Calculated properties

1. wurtzite InSb (P63mc), (11-20) surface, 4.7 Å film: DFT (PBE) ionization potential 5.00 eV; vs measured: InSb (F-43m): ionisation energy 4.77 eV (photothreshold)
2. InGa2As3 (indium gallium arsenide) (Imm2), (010) face, 12.5-Å-thick slab: SCAN ionization potential 5.07 eV
3. HfSSe, neutral vacant Hf site (next to 1 S and 5 Se) in a sheet, calculated in a cell of 27 atoms: DFT-LDA (remark: doubtful) ionization potential 6.12 eV
4. 2H-SnS2 (P-3m1), sheet, 4 layers: PBE+D3(BJ) ionization potential 6.62 eV; vs measured: SnS2 (P-3m1): ionisation energy 6.44 eV (single crystal, 300 K, slight surface contamination, possible band bending, XPS)
5. ordered Sc0.5Al0.5N(11-20) slab (R-3m), 6.1-Å-thick slab: WC ionization potential 3.68 eV
6. TiGe2O6 (C2/c), (001) surface, 7.9 Å film: HSE06 hybrid DFT (remark: doubtful: the result may have an error that comes from the set-up or the analysis) ionization potential 7.65 eV
7. wurtzite CdS(11-20) slab, 6.2-Å-thick slab: DFT (PBEsol) ionization potential 6.09 eV; vs measured: CdS (P63mc): ionisation energy 7.21 eV
8. rock-salt BaTe (Fm-3m), (110) surface, 12.3 Å film: HSE06 hybrid DFT ionization potential 4.30 eV; vs measured: BaTe (cubic, Fm-3m): ionisation energy 4.8 eV (298 K, photoelectric threshold)
9. rutile TiO2(110) slab, 6.5-Å-thick slab: DFT (PBEsol) ionization potential 7.52 eV; vs measured: ionisation energy 8 eV ((110) face)
10. Ge5Si(010) slab (Imm2), d_slab = 18.2 Å, hydrogen termination: HSE06@PBE ionization potential 4.66 eV
11. ordered PbSe0.5Te0.5(11-20) slab (R-3m), 8.9-Å-thick slab: HSE06 hybrid DFT ionization potential 5.05 eV
12. PbO (lead oxide) (Pmn21), sheet, 1-layer: r2SCAN+rVV10 ionization potential 4.94 eV